{"formula": "β-lithium gallium oxide", "xc": "DFT (PBE)", "compression modulus [GPa]": 85}
{"formula": "Eu2ZnGe2OS6", "sg": "P-421m", "xc": "r2SCAN+D3", "formation energy per atom [eV per atom]": -1.44}
{"formula": "wurtzite aluminium nitride", "sg": "P63mc", "case": "r2SCAN-optimized structure", "xc": "QSGW", "theoretical Eg^dir [eV]": 7.22, "measured": "band gap = 6.2 eV (2H, 300 K)"}
{"formula": "Fe4CaSb12 skutterudite", "xc": "HSE06 hybrid DFT", "remark": "perhaps far from converged in the k-mesh", "Debye temperature [K]": 297}
{"formula": "Nb2K3AsSe11", "sg": "Cc", "xc": "HSEsol", "theoretical Eg^dir [eV]": 2.00}
{"formula": "strontium gallium sulfide", "sg": "Fddd", "xc": "r2SCAN0", "theoretical E_gap [eV]": 4.92, "measured": "band gap = 4.4 eV (orthorhombic)"}
{"formula": "rhombohedral arsenic", "xc": "BLYP", "remark": "it relaxed far from the starting structure", "a-axis lattice constant [Å]": 3.705, "unit-cell edge length c [Å]": 30.110, "measured": "a = 3.75, c = 10.5 Å (A7 (arsenic type), R-3m)"}
{"formula": "iron thiophosphate", "sg": "C2/m", "xc": "revPBE", "formation energy per atom [eV per atom]": -0.23}
{"formula": "helvite (Mn4Be3Si3O12S)", "xc": "DFT-LDA", "average volume per atom [Å^3/atom]": 11.6, "measured": "volume = 12.14 Å³/atom (diffraction)"}
{"formula": "scheelite-type barium tungsten oxide", "xc": "PBE+U", "formation energy per atom [eV per atom]": -2.78, "measured": "formation enthalpy = -402 kcal/mol (298 K)"}
{"formula": "delafossite CuInO2", "sg": "R-3m", "xc": "DFT-LDA", "formation energy per atom [eV per atom]": -1.34}
{"formula": "hafnium nickel stannide half-Heusler", "xc": "r2SCANh", "formation energy per atom [eV per atom]": -0.72}